Compound & Symmetry & Case & measured & Theory & Result \\
\hline
Au3 Ba2 Sn1 Zn4 & P-4m2 & - & - & r²SCAN & V/N 23.2 Å³/atom \\
Au1 K4 P2 Rb1 & P6$_{3}$/mmc & - & - & HSE06 & calculated min. direct gap 1.26 eV; calculated E$_{g}$ (with SOC) 1.21 eV; calculated SOC-corrected minimum direct gap 1.21 eV \\
B2 Ru3 Tm1 & P6/mmm & - & - & r²SCAN & unsigned quadrupole coupling constant (QCC) of B 0.178 MHz; frequency of the uppermost B NQR line 0.089 MHz \\
Ba2 Mg1 Se5 Sn1 & Cmc2$_{1}$ & - & - & r2SCAN+rVV10 shifted to the HSE06 gap & refractive index in the long-wavelength limit 2.60; optical permittivity ε$_{opt}$ 6.74; refractive index at 589 nm 2.70; birefringence Δn at long wavelengths 0.175; birefringence at 589 nm 0.229; photon energy hν at the 1 per micron onset of direct absorption 0.83 eV \\
Ag4 Al5 & P-1 & - & - & r²SCAN & ρλ figure of merit along the worst transport axis 13.0 ×10⁻¹⁶ Ω m² \\
LaPd2Sn & P63/mmc & 119Sn Mössbauer spectrum & - & r²SCAN & Sn isomer shift δ (vs. CaSnO$_{3}$ or SnO$_{2}$) 1.66 mm/s; ΔE$_{Q}$(Sn) -0.84 mm/s; V$_{zz}$ at the Sn nucleus 10.1 ×10²¹ V/m²; η$_{Q}$(Sn) 0.00 \\
Co2 Pt1 & Pnma & - & - & r²SCAN & shortest Co–Co distance 2.49 angstrom; shortest Co–Pt bond length 2.53 angstrom \\
Cu3 Pd2 Sr3 & Cmcm & - & - & r²SCAN & ρλ figure of merit along the worst transport axis 32.6 ×10⁻¹⁶ Ω m² \\
Ba3 S7 Zr2 & Cmmm & - & - & r2SCAN+rVV10 & shortest Zr–S bond length 2.45 angstrom; shortest Ba–S bond length 3.28 angstrom \\
Cu2 O10 Se2 Tl1 & C2/m & - & - & r²SCAN & V/N 14.9 Å³/atom \\
Cs7 Cu6 F19 & P2$_{1}$/c & - & - & r2SCAN+U & magnetization M 0.00 Bohr magnetons per atom \\
Ag1 F5 Hf1 & Immm & - & - & r²SCAN & average partial charge on silver by Bader partitioning 0.84 e; average partial charge on hafnium by Bader partitioning 2.92 e; average partial charge on fluorine by Bader partitioning -0.75 e \\
Al2 H4 O9 Si2 & Cc & - & volume = 9.68 Å³/atom (diffraction) & r2SCAN+rVV10 & V/N 9.4 Å³/atom \\
ScHf3Ni4 & Pm & - & - & r²SCAN & single-crystal elastic constant C46 1.9 GPa \\
Cl3 Li1 Rb1 Tl1 & P2$_{1}$/m & - & - & r2SCAN+rVV10 & calculated band-gap energy 4.14 eV \\
C13H13ClN4O6 & P-1 & - & - & r2SCAN+rVV10 & shortest O–Cl bond length 1.44 angstrom \\
phosphorus pentabromide & Pbcm & - & formation enthalpy = -66 kcal/mol (298 K) & r2SCAN+rVV10 & ΔH$_{f}$ -0.35 eV atom⁻¹ \\
ZnC$_{4}$N$_{2}$H$_{4}$I$_{2}$ & P2$_{1}$/m & - & - & r2SCAN+SOC & spin-orbit-induced spin splitting in the valence band 0.00 meV; k-linear spin-splitting coefficient of the valence band 0.00 eV Å; energy separation of the spin-split conduction bands 0.00 meV; SOC-induced spin-splitting parameter α (conduction band) 0.00 eV Å \\
Au1 Hf2 N1 Sc1 & P4/mmm & - & - & r²SCAN & interband part of Im ε(ω) at a photon energy of 0.5 eV 12; interband part of Im ε(ω) at a photon energy of 0.75 eV 7.9; interband part of Im ε(ω) at a photon energy of 1 eV 12; interband part of Im ε(ω) at a photon energy of 1.25 eV 19; interband part of Im ε(ω) at a photon energy of 1.5 eV 19; interband part of Im ε(ω) at a photon energy of 2 eV 17 \\
C1 Ni2 Rh1 Zn1 & P4/mmm & - & - & r²SCAN & V$_{zz}$ at the Zn nucleus 3.16 ×10²¹ V/m²; η$_{Q}$(Zn) 0.00; unsigned quadrupole coupling constant (QCC) of Zn 9.33 MHz; frequency of the uppermost Zn NQR line 2.80 MHz; V$_{zz}$ at the C nucleus 0.01 ×10²¹ V/m² \\
Sb2Te2S & Pnma & - & - & r2SCAN shifted to the HSE06 gap+SOC & refractive index in the long-wavelength limit 6.97; optical permittivity ε$_{opt}$ 48.5; refractive index at 589 nm 3.65; birefringence Δn at long wavelengths 6.278; birefringence at 589 nm 3.070; photon energy hν at the 1 per micron onset of direct absorption 0.43 eV \\
Co2 Nb1 Y2 & Immm & - & - & r²SCAN & DOS(E$_{F}$) 0.75 per eV per atom \\
Li1 Mg1 Na1 O2 & P3m1 & - & - & r²SCAN & ΔE$_{hull}$ 37 meV/atom; cohesive energy E$_{c}$ 4.16 eV atom⁻¹; density ρ 2.64 g/cc \\
rubidium vanadyl phosphate & P2$_{1}$2$_{1}$2$_{1}$ & - & - & r2SCAN+U & magnetization M 0.12 Bohr magnetons per atom \\
C$_{4}$H$_{4}$O$_{2}$N$_{2}$ & P-1 & - & - & r2SCAN+SOC & spin-orbit-induced spin splitting in the valence band 0.00 meV; k-linear spin-splitting coefficient of the valence band 0.00 eV Å; energy separation of the spin-split conduction bands 0.00 meV; SOC-induced spin-splitting parameter α (conduction band) 0.00 eV Å \\
VRhGa2 & Fm-3m & - & - & r²SCAN & magnetization 0.55 T; spin polarisation P(E$_{F}$) 25 % \\
Ba1 In2 Pd4 Sr1 & P-6m2 & - & - & r²SCAN & average partial charge on barium by Bader partitioning 1.27 e; average partial charge on strontium by Bader partitioning 1.40 e; average partial charge on palladium by Bader partitioning -0.79 e; average partial charge on indium by Bader partitioning 0.25 e \\
Cd1 O2 Zn1 & P3m1 & - & - & r²SCAN & ΔE$_{hull}$ 92 meV/atom; cohesive energy E$_{c}$ 3.41 eV atom⁻¹; density ρ 6.26 g/cc \\
ZrRuIrSn & I-4m2 & - & - & r²SCAN & single-crystal elastic constant C11 309 GPa; single-crystal elastic constant C12 166 GPa; single-crystal elastic constant C13 154 GPa; single-crystal elastic constant C33 333 GPa; single-crystal elastic constant C44 95.6 GPa; single-crystal elastic constant C66 147 GPa \\
Co9 Si2 Th1 & I4$_{1}$/amd & - & - & r²SCAN & V/N 12.5 Å³/atom \\
Ca1 O5 Pb1 Si1 & C2/c & - & - & r²SCAN & electron occupation of the 2p subshell per oxygen atom 5.1; centroid of the occupied O 2p PDOS (E$_{VBM}$ = 0) -2.00 eV \\
La2 Mg17 & R-3m & - & La2 Mg17 (P63/mmc): volume = 25.05 Å³/atom (diffraction) & r²SCAN & V/N 24.7 Å³/atom \\